Simulation summary

Within PBEsol, ZrSi$_{2}$CGe$_{2}$ (space group #44) (remark: doubtful) is found to have an average DOS within approximately ±0.2 eV of the Fermi level of 0.327 states/eV per atom.
Within PBEsol, NiCu2Al (space group R-3m) is found to have a volume per atom of 11.9 Å^3/atom.
K$_{2}$La$_{2}$V$_{3}$O$_{10}$ (space group #139) was studied in r²SCAN, where its magnetic moment per atom equals 0.18 μB/atom.
Within r²SCAN, MnFe$_{2}$Pd$_{4}$Pt$_{5}$ (space group #25) is found to have a magnetic moment per atom of 1.16 μB/atom.
Within PET-OMAD-S (machine-learned potential), Pb5Sn5S6Te4 (space group Cm) (-1.2% biaxial strain in the (100) plane) is found to have a volume per atom of 27.3 Å^3/atom.
Li$_{2}$MgCd (space group #194) was studied in PET-MAD-S 1.6 (machine-learned potential), where its volume per atom equals 21.0 Å^3/atom.
Within PET-MAD-S 1.6 (machine-learned potential), Sc$_{3}$Y$_{3}$AlN$_{7}$ (space group #8) is found to have a volume per atom of 12.5 Å^3/atom.
CoPt$_{2}$Al (space group #160) (fixed CoPt$_{2}$Ni cell) was studied in PBEsol, where its average DOS within approximately ±0.2 eV of the Fermi level equals 0.943 states/eV per atom, its mean Fermi velocity ⟨v$_{F}$⟩ equals 3.177 10⁵ m/s, its spin polarisation near the Fermi level equals -40.75 %, its maximum local spin moment equals 1.024 Bohr magnetons, its free-carrier plasma energy averaged over all directions equals 5.656 eV and its basal-plane Drude plasma energy ħω_p equals 6.420 eV.
Ge$_{2}$BiSbTe$_{5}$ (space group #1) was studied in PBEsol, where its volume per atom equals 30.7 Å^3/atom.
Within PBEsol, Zn$_{3}$SeTe$_{2}$ (space group #21) (remark: doubtful) is found to have a directionally averaged hole effective mass (harmonic mean) of 0.336 mₑ.
kesterite Cu$_{2}$ZnSnSe$_{4}$ was studied in PBE, where its a equals 5.769 Å, its lattice parameter c equals 11.53 Å, its volumetric mass density equals 5.429 g/cm^3, its average nearest-neighbor distance equals 2.469 Å, its smallest first-neighbour distance of zinc equals 2.494 Å and its d$_{max}$ from Zn to its first coordination shell equals 2.494 Å. As measured, it has a = 5.688 Å (tetragonal) and a density of 5.62 g/cm³ (tetragonal, experimental).
Within PW91, KPb2PCl2 (space group P-6m2) is found to have a calculated bandgap energy of 0.32 eV.
Rb2CaH4 (space group I4/mmm) (-2% biaxial strain in the (110) plane) was studied in r²SCAN, where its lowest zone-center optical phonon frequency (negative if imaginary) equals 57.70 cm-1.
Within PBE, HfN (space group #194) is found to have an average DOS within approximately ±0.2 eV of the Fermi level of 0.260 states/eV per atom.
SnFeGe (space group #46) (↑↓↑↓ spin stacking of (001) planes) was studied in PBE, where its a equals 5.137 Å, its length of lattice vector b equals 6.277 Å, its lattice parameter c equals 6.251 Å, its volumetric mass density equals 8.145 g/cm^3 and its average nearest-neighbor distance equals 2.630 Å.
Na$_{2}$Mg$_{2}$CS (space group #25) was studied in PBEsol, where its volumetric mass density equals 1.867 g/cm^3, its average nearest-neighbor distance equals 2.427 Å, its a equals 3.999 Å, its length of lattice vector b equals 4.562 Å, its lattice parameter c equals 6.761 Å and its average S-site bond length (3 nearest neighbors) equals 2.480 Å.
Within PW91, L12 AuPd$_{3}$ (remark: without LO-TO splitting) is found to have a highest optical phonon frequency at Γ of 192 cm-1.
wurtzite GaN (space group P63mc) was studied in WC, where its volume per atom equals 11.5 Å^3/atom. As measured, it has a volume of 11.52 Å³/atom (diffraction).
Within LDA, BiSbTe$_{3}$ (space group #11) (-1% isotropic strain within the (001) plane) is found to have an energy difference ΔE with respect to the unstrained lattice of 1.352 meV per atom and an average in-plane stress (tensile positive) of -0.685 GPa.
Within PBEsol, TiSi$_{3}$O$_{8}$ (space group #5) is found to have a calculated bandgap energy of 4.49 eV.
Ge$_{2}$SSe (space group #166) was studied in SevenNet-l3i5 (machine-learned potential), where its K$_{0}$ equals 55 GPa.
Ag$_{2}$TaNbO$_{6}$ (space group #148) was studied in HSE03, where its calculated direct band gap equals 2.619 eV.
CSi7 (space group P3m1) (at 1.5 GPa) was studied in MEAM (force field), where its volume per atom equals 17.2 Å^3/atom.
Within LDA, Al$_{4}$Te$_{2}$SeS (space group #6) (+1% biaxial strain in (100), no Poisson relaxation) is found to have an effective mass of electrons of 0.62 mₑ.
Within LDA, ScCdSi (space group #187) is found to have an average DOS within approximately ±0.4 eV of the Fermi level of 0.458 states/eV per atom and a maximum zone-centre phonon frequency ω$_{max}$ of the modelled cell of 315.0 cm-1.
Within PBEsol, TiSi$_{2}$O$_{6}$ (space group #21) (external pressure of 3 GPa) is found to have a volume per atom of 15.3 Å^3/atom.
chalcopyrite CuAlSe2 (space group I-42d) (+3% biaxial strain in the (001) plane) was studied in PBEsol, where its lowest zone-center optical phonon frequency (negative if imaginary) equals 58.46 cm-1.
PbZnNCl (space group #156) (+1.5% isotropic strain within the (0001) plane) was studied in HSE06@PBE, where its calculated direct band gap equals 2.693 eV.
Within PBEsol, Cs$_{3}$TaNb$_{2}$O$_{9}$ (space group #8) (fixed Rb$_{3}$TaNb$_{2}$O$_{9}$ cell) is found to have an effective mass of electrons of 0.70 mₑ.
Ba$_{2}$ZrPbO$_{6}$ (space group #225) was studied in MACE-MPA-0 (machine-learned potential), where its v$_{L}$ (polycrystal) equals 5.596 km s⁻¹, its transverse elastic wave velocity in the polycrystal equals 3.091 km s⁻¹ and its Debye temperature Θ$_{D}$ from the average sound velocity equals 407.7 K.
chalcopyrite ZnGeAs$_{2}$ (fixed ZnSiAs$_{2}$ cell) was studied in PBEsol, where its calculated direct band gap equals 0.405 eV. In experiments on unstrained ZnGeAs2 (chalcopyrite, I-42d), the band gap is 1.15 eV (at Γ).
MnNiF$_{4}$ (space group #65) (+2% isotropic strain within the (001) plane) was studied in PBEsol, where its volume per atom equals 12.0 Å^3/atom.